Calculated properties

We ran r²SCAN+D3(BJ) on ordered InTe0.5Se0.5 [P63mc] and found that its atomic volume is 33 Å^3/atom.

When RuO2 [P42/mnm] (ε_biax = +1% in the (110) plane) is calculated with PET-OMAD-S (machine-learned potential), the atomic volume is 10 Å^3/atom. As measured, unstrained RuO2 (P42/mnm) has a volume of 10.46 Å³/atom (diffraction).

We ran r²SCAN-L on Mg3Pd4Hg2 [P-3m1] and found that its atomic volume is 17 Å^3/atom.

When Ir2Co3PtAl2 [Pmmm] (+1% biaxial strain in the (001) plane) is calculated with PBEsol, the atomic volume is 13 Å^3/atom.

When BaSrAg2P2 [P-3m1] is calculated with MS-PBEl, the atomic volume is 25 Å^3/atom.

When La9Ir2Sn3 [P-3m1] is calculated with PBEsol, the atomic volume is 31 Å^3/atom.

When ordered Hf0.25Zr0.75O2 [C2/m] is calculated with PBEsol, the atomic volume is 13 Å^3/atom.

We ran MACE-MPA-0 (machine-learned potential) on MnAl12 [Im-3] (+1.5% uniaxial strain along [111]) and found that its atomic volume is 16 Å^3/atom.

We ran r2SCAN on ordered ZnSn0.5Si0.5O3 [R3] and found that its atomic volume is 10 Å^3/atom.

When Y3TiSn2N2 [P3m1] is calculated with PBEsol, the atomic volume is 18 Å^3/atom.

We ran PBEsol on InGaAlSb3 [Cm] and found that its atomic volume is 31 Å^3/atom.

We ran PET-OMAD-S (machine-learned potential) on ordered Mg0.25Hg0.75S [R3m] and found that its atomic volume is 25 Å^3/atom.

When TiV2Cr [Immm] is calculated with r2SCAN, the atomic volume is 14 Å^3/atom.

We ran r2SCAN on SnGeSi4C4 [Cm] and found that its atomic volume is 13 Å^3/atom.

When Ba2SrI6 [P-62m] (-0.8% [11-20] uniaxial strain) is calculated with PBEsol, the atomic volume is 38 Å^3/atom.

We ran N12 on Ag2ZnSnSe3Te [Cm] and found that its atomic volume is 27 Å^3/atom.